Computed values

r2SCAN+rVV10 gives NaZnSbS3 (P21/m, no. 11) a computed E_gap of 1.86 eV.
HSE06 gives C22H20N4O6 (P-1) a computed E_gap of 3.30 eV.
HSE06 predicts that RbHgFe2Br8 (P-1, no. 2) has a computed E_gap of 1.91 eV.
GW (G0W0 from r2SCAN) gives barium orthotitanate (P21/c, no. 14) a computed E_gap of 6.41 eV.
HSE06 gives AcSc(PO4)2 (P-3m1, no. 164) a computed E_gap of 6.04 eV.
HSE06 predicts that triclinic bismuth nickelate has a computed E_gap of 1.52 eV. Experimentally, it has a band gap of 1.1 eV (triclinic distorted perovskite, powder, soft X-ray emission and absorption).
HSE06 predicts that Fe(NH3)2C2O4 (C2/c) has a computed E_gap of 2.71 eV.
r2SCAN+rVV10 predicts that C8H6Cu2I2N2 (P21/c, no. 14) has a computed E_gap of 0.90 eV.
HSE06 predicts that K3Sm(PO4)2 (P21/m) (remark: 4f levels left out) has a computed E_gap of 6.84 eV.
r2SCAN predicts that NbCr2Pt8 (Immm, no. 71) has a computed E_gap of 0.00 eV.
r2SCAN predicts that Fe2CoPd9 (P4/mmm, no. 123) has a computed E_gap of 0.00 eV.
HSE06 predicts that CsNpCl6 (R-3m, no. 166) has a computed E_gap of 2.67 eV.
HSE06 gives Ba2InO4 (I4/mmm, no. 139) a computed E_gap of 0.00 eV.
HSE06 gives Cs3Ac3PuS8 (R-3m, no. 166) a computed E_gap of 2.00 eV.
r2SCAN+rVV10 gives Cs3Pb2US6 (C2/m, no. 12) a computed E_gap of 1.48 eV.
r2SCAN gives YCu4Ge2 (P42/mnm) a computed E_gap of 0.00 eV.
r2SCAN gives Ag2Cu2AsO6 (C2/m) a computed E_gap of 0.00 eV.
HSE06 gives C11H15NO2 (P21, no. 4) a computed E_gap of 4.21 eV.
r2SCAN predicts that Ba3SrZn8 (P3m1) has a computed E_gap of 0.00 eV.
HSE06 gives K3NaPt2O6 (C2/m, no. 12) a computed E_gap of 3.09 eV.
HSE06 gives CsNdHgTe3 (Cmcm, no. 63) (remark: 4f levels left out) a computed E_gap of 1.70 eV.
r2SCAN predicts that La2Ir4SnAs3 (P-4m2, no. 115) has a computed E_gap of 0.00 eV.
r2SCAN predicts that Th2Ag (I4/mcm, no. 140) has a computed E_gap of 0.00 eV. In experiments on it, the band gap is 0 eV (a metal, no gap).
HSE06 predicts that C10H12CuN4O4 (P21/c, no. 14) has a computed E_gap of 4.21 eV.